Simulation summary

crystal	case	functional	result	measured
B2 CoFe	(001)-plane biaxial strain: -1.2%	PET-OMat-S (machine-learned potential)	lowest q = 0 optical phonon frequency ν_opt (minus sign if imaginary) 240.5 1/cm	-
WC-type tantalum(III) nitride	+3.6% uniaxial deformation along [0001]	PET-OMat-S (machine-learned potential)	atomic volume 11 Å³/atom	unstrained TaN (P-6m2): volume = 10.78 Å³/atom (diffraction)